{"formula": "SrTaNO2", "sg": "P4mm, #99", "case": "constrained to the BaTaNO2 lattice", "xc": "DD-r2SCANH", "calculated smallest valence-to-conduction band gap at the same k-point [eV]": 3.395, "experimental value": "unstrained SrTaNO2 (I4/mcm): band gap = 2.1 eV"}
{"formula": "Ba2GaNbO6", "sg": "Fm-3m, #225", "xc": "HSE06 hybrid DFT", "calculated smallest valence-to-conduction band gap at the same k-point [eV]": 4.938}
{"formula": "CaMoO4", "sg": "Cmcm, #63", "xc": "HSE06 hybrid DFT", "calculated smallest valence-to-conduction band gap at the same k-point [eV]": 5.223, "experimental value": "CaMoO4 (tetragonal scheelite, I41/a): band gap = 4.5 eV (single crystal, optical absorption)"}
{"formula": "wurtzite MgTe", "case": "+1.5% [11-20]/[1-100] shear strain", "xc": "revPBE0", "calculated smallest valence-to-conduction band gap at the same k-point [eV]": 4.029, "experimental value": "unstrained MgTe (β, wurtzite, P63mc): band gap = 3.49 eV (direct)"}
{"formula": "BaCaS2", "sg": "R-3m, #166", "case": "constrained to the SrCaS2 lattice", "xc": "SOGGA11-X", "calculated smallest valence-to-conduction band gap at the same k-point [eV]": 5.216}
{"formula": "wurtzite MgSe", "sg": "P6_3mc, #186", "xc": "MS2", "calculated smallest valence-to-conduction band gap at the same k-point [eV]": 3.402, "experimental value": "MgSe (zinc blende, F-43m): band gap = 4.05 eV (300 K)"}
{"formula": "zinc-blende GaSb", "sg": "F-43m", "xc": "HSE06 hybrid DFT", "calculated smallest valence-to-conduction band gap at the same k-point [eV]": 0.783, "experimental value": "band gap = 0.73 eV (zinc blende, 300 K, direct)"}
{"formula": "YSc2AlN4", "sg": "R-3m, #166", "case": "at 6 gigapascals", "xc": "revM11", "calculated smallest valence-to-conduction band gap at the same k-point [eV]": 8.214}